Simulation summary

r2SCAN+D3(BJ) gives trigonal HfSnVS6 in P312 a spin polarization around the Fermi energy of 96.18 % and a maximum local spin moment of 1.172 μ_B.
PBEsol+DMFT gives monoclinic AgCu2S2O10 in C2/m a largest long-lived d-shell local moment in the paramagnetic state of 0.929 μ_B and a maximum equal-time d-shell moment of 1.009 μ_B.
PBEsol gives monoclinic NaSbS2 in C2/m a formation energy of -0.70 eV atom⁻¹.
HISS predicts that trigonal ZrTa2SiC4 in P3m1 has an average DOS within approximately ±0.2 eV of the Fermi level of 0.428 states/eV per atom, a Hill-averaged shear modulus G_H of 70.56 GPa, a VRH-averaged elastic modulus E of 189.3 GPa, an elastic stiffness constant C11 of 321.0 GPa, an elastic stiffness constant C12 of 148.6 GPa and an elastic stiffness constant C13 of 143.8 GPa.
PBEsol gives Ta2Co3NiSi6 in R3m a V/N of 13.7 Å3/atom.
PBEsol predicts that γ-MgH2 in Pbcn (+1.6% uniaxial strain along [010]) has a m_e* of 0.51 m_0.
r2SCAN+rVV10 gives monoclinic TaNb2Mo8 in C2/m an average DOS within approximately ±0.4 eV of the Fermi level of 0.489 states/eV per atom.
r2SCAN gives AgAuCu4 in C2/m (-1.5% uniaxial strain along [010]) an average DOS within approximately ±0.4 eV of the Fermi level of 0.267 states/eV per atom, a ΔE vs. the undeformed cell of 0.464 meV atom⁻¹ and a uniaxial stress (tension positive) of -0.624 GPa.
HSE06 predicts that cubic LaAlO3 has a V/N of 10.8 Å3/atom. In experiments on it, the volume is 11.11 Å³/atom (diffraction).
r2SCAN gives Co5NiSn6 in Cmmm a formation energy of 0.25 eV atom⁻¹.
MS-B86bl gives cubic TiTa15 in Pm-3m an average DOS within approximately ±0.4 eV of the Fermi level of 1.368 states/eV per atom.
rMS-RPBEl gives orthorhombic BaIn in Cmcm (remark: doubtful: it includes the strain energy of another functional's geometry) a relative energy vs. the P-1 polymorph of 27.79 meV atom⁻¹.
PET-MAD-S 1.6 (machine-learned potential) predicts that tetragonal AgAuZnSiS4 in I-4 (remark: without LO-TO splitting) has a highest phonon wavenumber at q = 0 (without LO–TO splitting) of 497 1/cm.
PBEsol predicts that K2CaH4 in I4/mmm has a bulk modulus of 21 GPa.
PBEsol gives tetragonal MoV2N in P4/nmm (remark: doubtful) an elastic stiffness constant C33 of 418.2 GPa.
SevenNet-l3i5 (machine-learned potential) gives Sr4CaTe5 in R-3m a formation energy of -1.73 eV atom⁻¹.
HSE06+D3(BJ) gives C14N2H6SeS in P1 (at 6 GPa) a theoretical smallest direct gap of 2.114 eV.
MACE-MPA-0 (machine-learned potential) gives Mg3CdHgSeTe4 in Cm a bulk modulus of 34 GPa.
PBEsol predicts that orthorhombic AgAuIn4 in Amm2 has a formation energy of -0.06 eV atom⁻¹.
PBEsol gives orthorhombic Fe5Co6Pb in Immm a net magnetization of 1.94 Bohr magnetons per atom.
optB88-vdW predicts that cubic Ti6RhPd in Pm-3 has a theoretical electronic band gap of 0.00 eV.
TASK gives cubic LaCuO3 in Pm-3m an average DOS within approximately ±0.2 eV of the Fermi level of 0.211 states/eV per atom.
MACE-MPA-0 (machine-learned potential) predicts that tetragonal Ti10Mn8FeCo in I4/mmm has a lowest optical-branch frequency at the BZ center (negative for an imaginary mode) of 66.01 1/cm.
HSE06 predicts that monoclinic Zr4AsSe5 in C2/m (under biaxial strain of -2.4% in the (001) plane) has a theoretical electronic band gap of 0.00 eV.
optB88-vdW predicts that C11b Cr2Al in I4/mmm (at 6 GPa) has an average DOS within approximately ±0.2 eV of the Fermi level of 0.841 states/eV per atom and an average Fermi velocity of 2.792 10⁵ m/s.
GFN1-xTB (tight binding) gives trigonal Sn6GeSi5 in P3m1 (under biaxial strain of -1.5% in the (11-20) plane) a V/N of 27.2 Å3/atom.
PET-OMat-S (machine-learned potential) gives trigonal BaRuCoO6 in P-31m a bulk modulus of 77 GPa.
PBEsol predicts that tetragonal CaLaSe2 in P4/mmm (remark: without LO-TO splitting) has a highest phonon wavenumber at q = 0 (without LO–TO splitting) of 195 1/cm.
HSE06 predicts that tetragonal Ca3PBrCl2 in P4/mmm has a bulk modulus of 41 GPa.
r2SCAN predicts that Co2TlO3 in P-1 has a maximum local spin moment of 2.680 μ_B.
r2SCAN+rVV10 predicts that Cd3Hg2Se4Te in R3m has a formation energy of -0.48 eV atom⁻¹.
PBEsol predicts that tetragonal Ca2MoO4 in I4/mmm has an average DOS within approximately ±0.2 eV of the Fermi level of 0.380 states/eV per atom.